Computed values

When BaSrZr2O6 in Fm-3m (-0.8% biaxial strain in the (111) plane) is calculated with HSE06@PBE, the computed band-gap energy is 5.11 eV.
We ran PBE on Al2NP in R3m (-2.25% axial strain in the [0001] direction) and found that its frequency of the lowest Γ-point optical mode (negative values denote imaginary frequencies) is 147.9 cm-1.
When PdCrO2 in C2/m is calculated with SCAN, the near-Fermi-level density of states (DOS, window half-width ≈ 0.4 eV) is 0.153 states/eV per atom and the maximum local spin moment is 2.768 μB. In the lab, PdCrO2 (delafossite, R-3m) shows an ordered moment of 2.2 μB (single crystal, for Cr, 2 K, single-crystal neutron diffraction).
We ran SevenNet-l3i5 (machine-learned potential) on MnNi2O4 in Fd-3m (remark: not the ground state; without LO-TO splitting) and found that its top zone-centre optical mode is 573 cm-1.
When AlGe2TaO6 in Fm-3m is calculated with LDA, the mean atomic volume is 11.0 Å³ per atom.
When a free-standing 2D crystal of BiSbBr6 is calculated with WC, the IP is 6.63 eV.
When FeMoAs2 in Pmn21 (-4.5% biaxial strain in the (100) plane) is calculated with PBE, the a is 3.550 angstrom, the lattice constant b is 5.548 angstrom, the c-axis length is 6.058 angstrom, the ρ is 8.395 g cm⁻³, the avg. NN distance rNN is 2.439 angstrom and the shortest Mo–neighbor distance in the first coordination shell is 2.413 angstrom.
When TiSi3C4 in P3m1 is calculated with GFN1-xTB (tight binding), the elastic constant C13 is 100.1 GPa, the elastic constant C33 is 326.8 GPa, the elastic constant C44 is 60.39 GPa, the Poisson's ratio (Hill) is 0.296, the speed of sound (longitudinal, polycrystalline) is 9.646 km s⁻¹ and the shear sound speed (polycrystalline) is 5.190 km s⁻¹.
When Cs3NbO8 in I-42m (lattice parameters set to Rb3NbO8 values) is calculated with WC, the computed band-gap energy is 2.97 eV.
We ran MACE-MPA-0 (machine-learned potential) on layered LiCoO2 in R-3m and found that its bulk modulus B0 is 146 GPa. As measured, it has a bulk modulus of 149 GPa.
When FeCoNi2B4 in Pm is calculated with PBE, the mean atomic volume is 7.9 Å³ per atom.
When ordered Hg0.5Zn0.5Se0.5Te0.5 in P3m1 (lattice parameters set to CdZnSeTe values) is calculated with PBE (remark: without LO-TO splitting), the top zone-centre optical mode is 183 cm-1.
When Li3SrInTe4 in P-43m is calculated with PBE, the frequency of the lowest Γ-point optical mode (negative values denote imaginary frequencies) is 44.81 cm-1 and the signed birefringence (nε − nω) is 0.000.
When K5Cd2As3 in I4/mmm is calculated with PET-OMat-S (machine-learned potential), the bulk modulus B0 is 21 GPa.
We ran PBE on ScAlO3 in P4/mbm and found that its frequency of the lowest Γ-point optical mode (negative values denote imaginary frequencies) is -204.0 cm-1.
When Ta2Al3C4 in P63/mmc is calculated with SevenNet-l3i5 (machine-learned potential), the mean atomic volume is 11.3 Å³ per atom.
When MnFe2Pt2Ni7 in Pmmm is calculated with SCAN, the near-Fermi-level density of states (DOS, window half-width ≈ 0.4 eV) is 0.533 states/eV per atom, the spin polarization near EF is -38.92 % and the maximum local spin moment is 3.847 μB.
We ran PET-OMat-S (machine-learned potential) on B2 LuHg and found that its mean atomic volume is 24.2 Å³ per atom. As measured, it has a volume of 23.46 Å³/atom (diffraction).
When BaSnS2 in P21/c is calculated with LDA, the mean atomic volume is 27.1 Å³ per atom. Experiment gives it a volume of 28.57 Å³/atom (diffraction).
When RuMoGe2Si2 in Amm2 is calculated with PBEsol, the near-Fermi-level density of states (DOS, window half-width ≈ 0.2 eV) is 0.557 states/eV per atom.
When AlAg in R-3m is calculated with PBE (remark: doubtful), the Fermi velocity averaged over the Fermi surface is 9.565 10⁵ m/s.
When VHfTaC3 in P3m1 is calculated with PBEsol, the near-Fermi-level density of states (DOS, window half-width ≈ 0.4 eV) is 0.338 states/eV per atom.
We ran PET-OMAD-S (machine-learned potential) on Al in I4/mmm and found that its E − E_fcc is 75.31 meV/atom.
We ran LDA on Cr2O3 in R-3c and found that its average electron effective mass is 6.22 mₑ.